Crystal; Space group; Case; Method; Remark; Calculated band gap [eV]; experimental value
ZnSnSSe; -; two-dimensional crystal; hybrid DFT (HSE06); doubtful; 0.49; -
MgZn4O5; P63mc; -; DFT (r2SCAN); -; 1.55; Mg0.2Zn0.8O (wurtzite, P63mc): band gap 3.58 eV (film, 300 K, UV-Vis transmittance and reflectance)
AlGaIn2P4; #8; fixed In2GaAlAs4 cell; r2SCAN+D3(BJ); -; 1.04; unstrained Al0.25Ga0.25In0.5P (alloy, F-43m): band gap 2.25 eV (disordered alloy, at direct-indirect crossover composition)
W2Nb; #69; under biaxial strain of +0.8% in the (001) plane; DFT-PBE; -; 0.00; -
GeSc2TiO6; R3; -; hybrid DFT (HSE06); -; 2.69; -
Sn2SiGeO8; #47; uniaxial [100] strain of +1%; DFT-PBEsol; -; 0.99; -
In2Na2GeS6; #9; -; revPBE; -; 2.37; band gap 3.17 eV (powder, 298 K, UV-vis diffuse reflectance)
chalcopyrite GaCuSe2; -; uniaxial [110] strain of -0.5%; DFT-PBEsol; doubtful: the gap is so narrow that the bands may be crossed or inverted; 0.14; unstrained GaCuSe2 (chalcopyrite, I-42d): band gap 1.66 eV
ordered In0.75Ga0.25N; #6; +3% shear deformation between [001] and [010]; DFT-PBEsol; -; 0.00; -
AgLi4Br5; #139; -; optB88-vdW; -; 1.82; -
Co2KSbAs; #107; -2.25% axial strain along [001] at fixed cross-section; DFT (LDA); -; 0.00; -
C; #166; under biaxial strain of +1.6% in the (0001) plane; mBJ; -; 0.00; unstrained C (phase not stated): band gap 5.5 eV (indirect)
CuTe2Cl; -; two-dimensional crystal; PBE+D3(BJ); -; 0.89; -
wurtzite BeTe; -; -; DFT-PBE; -; 2.25; BeTe (zinc blende, F-43m): band gap 2.8 eV (300 K, indirect, optical reflection)
Zn3Hg2CdS6; #8; -; DFT-PBEsol; -; 0.71; -
NiPd2MoGe2; #115; under biaxial strain of -0.8% in the (100) plane; DFT (r2SCAN); -; 0.00; -